DFT results

We ran r²SCAN on Ti<sub>7</sub>As<sub>2</sub>S<sub>2</sub> (Imm2) and found that its electric field gradient (EFG) V<sub>zz</sub> at sulfur nuclei is -2.76 ×10²¹ V/m², its EFG asymmetry (S) is 0.81, its size of the S NMR quadrupolar coupling C<sub>Q</sub> is 4.63 MHz and its highest NQR transition frequency for S is 2.56 MHz.

We ran r²SCAN+rVV10 on C<sub>24</sub>H<sub>24</sub>CoN<sub>6</sub>O<sub>4</sub> (P-1) and found that its mean-field estimate of the ordering temperature is 19 K, its asymptotic Curie temperature is 19 K and its total magnon bandwidth W<sub>mag</sub> is 6.6 meV.

When NaLaCdCl<sub>6</sub> (P-31c) is calculated with r²SCAN+rVV10 shifted to the HSE06 gap, the refractive index for 589 nm light polarised normal to the c axis is 1.79 and the refractive index n<sub>c</sub> at 589 nm is 1.75.

As measured, TiAl3 (I4/mmm) has a bulk modulus of 97 GPa (ultrasonic pulse echo). When D019 TiAl<sub>3</sub> is calculated with r²SCAN, the B<sub>0</sub> is 114 GPa.